Computed values

Experimentally, K2PdBr4 (P4/mmm) has a volume of 33.79 Å³/atom (diffraction). With PBE, we obtain for K2PdBr4 in P4/mmm, No. 123 a mean atomic volume of 36.0 Å^3/atom.